Compound	Space group	System	Theory	Remark	Result	measured
2H-copper scandium oxide	-	-	MACE-MPA-0 (machine-learned potential)	-	formation energy -2.5 eV per atom	-
In5P3As2	Cm, monoclinic	-0.5% uniaxial deformation along [001]	PBEsol	doubtful: the gap is so narrow that the bands may be crossed or inverted	calculated smallest direct gap 0.095 eV	In5P3As2 (alloy, F-43m): band gap 0.93 eV (film, 4 K, photoluminescence)
beta-GaS	P63/mmc	-	PBE+D3(BJ)	-	bulk modulus 35 GPa	bulk modulus 37 GPa
ZnTe	F-43m	-1.5% uniaxial strain along [110]	PBE	-	volume 29 Å³ per atom	unstrained ZnTe (F-43m): volume 28.22 Å³/atom (diffraction)
Sb2SSeTe	R3m, rhombohedral	+0.75% biaxial strain parallel to (0001)	PBE+D3(BJ)	-	mean electron effective mass 0.24 electron masses	-
AgCuO4	Imma, orthorhombic	+2% strain along the [010] axis, no transverse cell relaxation	PBE	-	net magnetic moment 0.0 μB per atom	-
BaTi2HfO6	I-42m, tetragonal	-	PBEsol	-	calculated band gap 0.0 eV	-
HfMoCN	Pm, monoclinic	+1.5% biaxial strain parallel to (001)	PBEsol	-	lattice constant a 5.340 Å; lattice constant b 5.899 Å; lattice constant c 5.246 Å; density 10.51 g/cm³; mean distance to the nearest neighbour 2.089 Å; shortest distance from Hf to its first shell of neighbours 2.090 Å	-
Cu2SeP	R-3m	-	MACE-MPA-0 (machine-learned potential)	-	elastic constant C44 24.08 GPa; Poisson's ratio (Hill average) 0.413; longitudinal speed of sound in a polycrystal 4.231 km/s; transverse speed of sound in a polycrystal 1.632 km/s; elastic Debye temperature 219.3 K	-
WGeSi	Pm, monoclinic	-	PET-OMAD-S (machine-learned potential)	-	bulk modulus 201 GPa	-
ZrTi5	P-6m2	+2% uniaxial strain along [11-20]	LDA	-	density of states within about 0.2 eV of the Fermi level 1.071 states/eV per atom	-
Ni4ZnAl3	P4/mmm	-	PBE	doubtful: it includes the strain energy of another functional's geometry	formation energy -0.5 eV per atom	-
FeNiB2	Pmn21, orthorhombic	-1% biaxial strain parallel to (001)	PBEsol	-	longest distance from Ni to its first shell of neighbours 2.149 Å; strain normal to the (001) plane 0.847 %	-
Mg2CdZnO4	P3m1, trigonal	6 GPa	PBEsol	-	volume 12 Å³ per atom	-
TiIrCoNi	Pmmm, orthorhombic	-	LDA	-	formation energy -0.5 eV per atom	-
HfO2	P42/nmc	-	PBE	-	elastic constant C33 287.9 GPa; elastic constant C44 15.11 GPa; Poisson's ratio (Hill average) 0.356	HfO2 (phase not stated): Poisson's ratio 0.2